Simulation summary

DFT-r2SCAN gives KScW2O8 (space group P-3m1) a density of 4.60 g/cm³, an energy above competing phases of 26 meV/atom and a cohesive energy of 6.32 eV/atom.
DFT-r2SCAN predicts that LiV3O6 (space group R3) has a density of 4.45 g/cm³, an energy above competing phases of 34 meV/atom, a cohesive energy of 5.87 eV/atom and a states at Fermi level of 0.47 per eV per atom.
r2SCAN+U+rVV10 predicts that V2PdBr6 (space group P-31m, no. 162) has an energy of formation of -0.93 eV/atom.
diffusion Monte Carlo on cohesion (with LDA's fixed nodes, against r2SCAN) gives ZrLi2Br4Cl2 (space group Cc, no. 9) a correction by diffusion Monte Carlo to the cohesive energy of 0.09 eV per atom.
DFT-PBE predicts that NbPtSn (space group F-43m) has a volume of 20.9 Å³/atom.
r2SCAN+rVV10 with independent particles and HSE06's gap, where absorption reaches 1 per μm predicts that ZrIBr (space group P2_1/m, no. 11) (gap: HSE06, wavelength: 589, thickness: 500) (remark: by direct transitions alone, 0.15 eV above the indirect gap) has a photon energy at which absorption reaches 1 per μm of 0.81 eV.
DFT-r2SCAN gives NiW2C2 (space group I4/mmm, no. 139) (spin polarisation off) a density of 13.77 g/cm³, a cohesive energy of 7.01 eV/atom and a states at Fermi level of 0.52 per eV per atom.
DFT-PBE predicts that NiScSi (space group F-43m, no. 216) has a volume of 16.4 Å³/atom. Experimentally, NiScSi (Pnma) has a volume of 14.81 Å³/atom (diffraction).
r2SCAN+U predicts that ReVNiO7 (space group R3, no. 146) (remark: the magnetic order is undecided) has a net moment of 0.20 μB/atom.
r2SCAN+rVV10 gives PtCOCl2 (space group P-1, no. 2) a density of 4.66 g/cm³ and a cohesive energy of 4.57 eV/atom.
r2SCAN+U fit to orders predicts that rocksalt manganous oxide (transition: Néel) has a Curie-Weiss temperature by the fit to orders of -407 K, a magnon bandwidth by the fit to orders of 26 meV and a magnon speed by the fit to orders of 10.1 km/s. In the lab, MnO (Fm-3m) shows a Curie-Weiss temperature of -610 K (fcc).
DFT-r2SCAN predicts that Th2CO2 (space group P-3m1, no. 164) has a net moment of 0.00 μB/atom.